Calculated properties

With SCAN, we obtain for CaF2-type NiSi₂ an electronic DOS in a window of about ±0.2 eV centered on the Fermi energy of 0.275 states/eV per atom and an avg. Fermi velocity vF of 6.663 10⁵ m/s.
Calculations on B2 CoAl (Pm3̄m) (under an applied pressure of 6 GPa) with DFT-r2SCAN yield an electronic DOS in a window of about ±0.2 eV centered on the Fermi energy of 0.326 states/eV per atom, an avg. Fermi velocity vF of 3.094 10⁵ m/s and a melting point of 2632 K. When CoAl (Pm-3m) at ambient pressure is measured, the melting point is 1628 °C.
Calculations on In (R3̄m) with LAK (remark: doubtful) yield an electronic DOS in a window of about ±0.4 eV centered on the Fermi energy of 0.428 states/eV per atom.
With DFT-PBE, we obtain for V₂WMoTe₈ (P3m1) (+0.5% isotropic strain within the (0001) plane) an electronic DOS in a window of about ±0.4 eV centered on the Fermi energy of 0.290 states/eV per atom, a spin polarization P close to the Fermi level of -14.16 % and a maximum atom-resolved spin moment of 1.246 μB.
With rev-vdW-DF2, we obtain for SnGe₃Se₄ (Pm) (-0.75% uniaxial strain parallel to [010]) a strain energy Es of 0.220 meV per atom and a uniaxial stress (tension positive) of -0.380 GPa.
With DFT-PBE, we obtain for B2 ZrRu (under an applied pressure of 6 GPa) a cell volume per atom of 16.9 Å³ per atom. As measured, ZrRu (Pm-3m) at ambient pressure has a volume of 17.21 Å³/atom (diffraction).
With r2SCAN+SOC, we obtain for HfSn₃S₈ (P4̄m2) (remark: doubtful: it includes the strain energy of another functional's geometry) a heat of formation of -0.59 eV/atom.
Calculations on β-LiAl (Fd-3m) (at 2.5 GPa) with DFT-PBE yield an electronic DOS in a window of about ±0.2 eV centered on the Fermi energy of 0.171 states/eV per atom and an avg. Fermi velocity vF of 5.427 10⁵ m/s.